1. tetragonal ordered RbLiSe₀.₅S₀.₅ (space group P4mm, #99), (1+1) SL: PBEsol hole effective mass (harmonic mean over directions) 0.966 m0
2. PtSSe, two-dimensional structure, 2L, θ = 180°, Se atop S: LDA (remark: doubtful) IP 6.40 eV
3. MoReS2TeSe (space group Pm), 1 + 1 superlattice: rev-vdW-DF2 calculated electronic band gap 0.00 eV
4. RbAgY2F8 (space group P2/m), 1 + 1 superlattice: PBEsol (remark: doubtful) hole effective mass (harmonic mean over directions) 5.545 m0
5. tungsten disulfide (WS₂), two-dimensional structure, two monolayers in the same orientation, sulfur above tungsten: RPBE (remark: doubtful) IP 5.28 eV
6. orthorhombic As₄BiGa₆Sb (space group Pmn2₁, #31), (2+2) SL: PBEsol formation energy -0.19 eV atom⁻¹
7. trigonal AlBiGaSb (space group P3m1, #156), (4+4) SL: PET-OMat-S (machine-learned potential) volume 31.9 Å³/atom
8. orthorhombic CoSiTi (space group Pnma, #62): PBEsol formation energy -0.89 eV atom⁻¹
9. ordered GaSe₀.₅S₀.₅, two-dimensional structure: HSE06@PBE (remark: doubtful) electron affinity 3.28 eV
10. lead selenide (PbSe), two-dimensional structure, bilayer, 0° twist, Pb at the hollow site: rev-vdW-DF2 (remark: doubtful) IP 6.10 eV
11. tungsten diselenide (WSe₂), two-dimensional structure: PBE IP 4.99 eV
12. SSeW, two-dimensional structure: PBE+D3(BJ) (remark: doubtful) electron affinity 3.97 eV
13. tetragonal CsNaS (space group P4/nmm, #129): PET-MAD-S 1.6 (machine-learned potential) volume 29.9 Å³/atom [experiment: volume 30.43 Å³/atom (diffraction)]
14. orthorhombic ordered Zn₀.₅Cd₀.₅Se₀.₅Te₀.₅ (space group Pmm2, #25), (1+1) SL: PBEsol average distance between Zn and its 4 nearest neighbours 2.552 Å
15. Bi2Se2Te, sheet, two layers, parallel, Se over Te: PBE+D3(BJ) electron affinity 4.78 eV
16. trigonal ordered RbAu₃PI₀.₅Br₀.₅ (space group P3m1, #156), (2+2) SL: PBEsol formation energy -0.27 eV atom⁻¹
17. ordered In₀.₅Ga₀.₅O, two-dimensional structure, 2L, θ = 180°, O-over-hollow registry: HSE03 (remark: doubtful: differences from other cells or methods may come from unequal k-meshes, smearings or other settings) calculated direct band gap 1.364 eV
18. trigonal ordered Mo₀.₅W₀.₅S₁.₅Se₀.₅ (space group P3m1, #156), (2+2) SL: GFN1-xTB (tight binding) electron effective mass 0.86 m0
19. TaS2, sheet, two layers, parallel, S over Ta: PBEsol electron work function 6.05 eV
20. BaSrTi2O6 (space group Fm-3m), 1 + 1 superlattice: PET-OMAD-S (machine-learned potential) volume 12.2 Å³/atom
21. body-centered tetragonal indium: LDA density of states within about 0.4 eV of the Fermi energy 0.478 states/eV per atom, direction-averaged ωp 9.894 eV, unscreened plasma energy in the basal plane 9.951 eV, bare c-axis plasma frequency ωp,c 9.778 eV, direction-averaged resistivity scaling figure of merit (ρ0λ) 7.580 10⁻¹⁶ Ω m², bulk resistivity × MFP, basal plane 7.449 10⁻¹⁶ Ω m² [experiment: plasma energy 10.9 eV (unrestricted Drude plus two-Lorentz fit)]
22. orthorhombic ordered Ta₀.₅Nb₀.₅N (space group Pmm2, #25): MACE-MPA-0 (machine-learned potential) volume 10.9 Å³/atom
23. rhombohedral CsLuSe₂ (space group R3̄m, #166): r²SCAN formation energy -1.95 eV atom⁻¹
24. tetragonal CNTiV (space group P4/mmm, #123): PBEsol lattice parameter a 2.966 Å, cell length c 4.134 Å, ρ_calc 5.700 g/cc, ⟨dNN⟩ 2.067 Å, average distance between Ti and its 6 nearest neighbours 2.087 Å